Simulation summary

HSE06 predicts that tetragonal GaLiSe₂ in P4₁2₁2, No. 92 has a calculated least direct gap of 3.12 eV. In experiments on GaLiSe2 (Pna21), the band gap is 3.13 eV (295 K, optical transmittance).
PBEsol+DMFT at 600 K, paramagnetic gives tetragonal AlCoLiF₆ in P4₂nm, No. 102 (double counting: following, kelvin: 600) a paramagnet's largest lasting local moment along one axis by DMFT of 2.9 μB and a largest instantaneous local moment along one axis by DMFT of 2.96 μB.